Computed values

crystal & symmetry & system & functional & remark & result & measured \\
\hline
monoclinic C2Ta3Zr & C2/m & fixed TiTa3C2 cell & rev-vdW-DF2 & - & D(E) averaged from about 0.4 eV below to about 0.4 eV above E_F 0.480 states/eV per atom & - \\
hexagonal BCo6Ga2 & P-62m & opposite spins on successive (0001) layers & PBEsol+SOC & - & magnetic moment 0.0 Bohr magnetons per atom & - \\
rhombohedral CoCuSrZn & R3m & - & TASK & - & magnetic moment 0.4 Bohr magnetons per atom & - \\
triclinic Cd2Se4SnZn & P1 & - & PET-OMAD-S+D3(BJ) (machine-learned potential) & - & heat of formation -0.4 eV atom⁻¹ & - \\
tetragonal Cu2HgSc3 & P4/mmm & - & DFT-PBEsol & - & D(E) averaged from about 0.2 eV below to about 0.2 eV above E_F 0.741 states/eV per atom & - \\
hexagonal ClN3O3Ru & P63mc & - & DD-RSH-CAM+SOC & - & calculated band gap 3.9 eV & - \\
monoclinic cadmium metasilicate & - & +1% [010] uniaxial strain & PBEsol+D3 & doubtful & hole eff. mass (directional harmonic avg.) 3.158 mₑ & - \\
Fe5Ga2Si & I4/mmm & +0.75% biaxial strain in the (001) plane & DFT-PBEsol & - & ε_zz (z normal to the (001) plane) -0.759 % & - \\
pyrite-type platinum dinitride & - & +0.5% [001] uniaxial strain & hybrid DFT (HSE06) & - & electron effective mass m* 0.64 mₑ & - \\
HfTa2S2Se4 & P3m1 & - & DFT (LDA) & - & D(E) averaged from about 0.2 eV below to about 0.2 eV above E_F 0.635 states/eV per atom & - \\
YAuPb & P63/mmc & - & DFT (r2SCAN) & - & cell volume per atom 25 Å³/atom & YAuPb (F-43m): volume 25.39 Å³/atom (diffraction) \\
orthorhombic ordered W0.5Mo0.5Se2 & Amm2 & - & DFT (LDA) & doubtful: it includes the strain energy of another functional's geometry & heat of formation -0.6 eV atom⁻¹ & - \\
monoclinic sulfurous oxychloride & P21/c & - & r²SCAN+D3(BJ) & doubtful & electron effective mass m* 3.23 mₑ & - \\
SSe3SnTi & - & two-dimensional structure & DFT (r2SCAN) & - & heat of formation -0.8 eV atom⁻¹ & - \\
cubic C6CoCs2N6Na & Fm-3m & +1.2% isotropic strain within the (001) plane & WC & - & calculated E_g^dir 4.284 eV & - \\
C10H8BrN3O2 & P21/m & +2% biaxial strain in the (001) plane & HSE06+D3(BJ) & - & calculated band gap 3.4 eV & - \\
tetragonal AlCoFe & I4mm & - & BEEF-vdW & - & cell volume per atom 12 Å³/atom & - \\
CO2-III & Cmce & at 8 GPa & HSE06+D3 & - & cell parameter a 4.827 Å; lattice parameter b 4.391 Å; lattice constant c 6.030 Å; volumetric mass density 2.287 g/cm³; ⟨d_NN⟩ 1.158 Å; smallest first-neighbour distance of oxygen 1.158 Å & CO2 (solid, Pa-3) at ambient pressure: density 1.6 g/cm³ (solid CO2, low temperature) \\
Ba2Mo2NO5 & P4/mmm & - & HSE12s & - & calculated band gap 0.0 eV & - \\
orthorhombic I4In3K & Cmmm & - & DFT-PBEsol & - & cell volume per atom 41 Å³/atom & - \\
monoclinic Ge6PbSe6SnTe2 & Pm & - & DFT-PBEsol & - & cell volume per atom 24 Å³/atom & - \\
orthorhombic As3Co2Fe2PPd4 & Fmm2 & [010]–[001] shear strain: +2.4% & hybrid DFT (HSE06) & - & calculated band gap 0.0 eV & - \\
BaAgCuBi2 & P4/nmm & - & HSE12 & - & calculated band gap 0.0 eV & - \\
tetragonal Ir5Sc4Y & P4/mmm & +2.4% isotropic strain within the (001) plane & DFT (r2SCAN) & - & volumetric mass density 11.56 g/cm³; ⟨d_NN⟩ 2.816 Å & - \\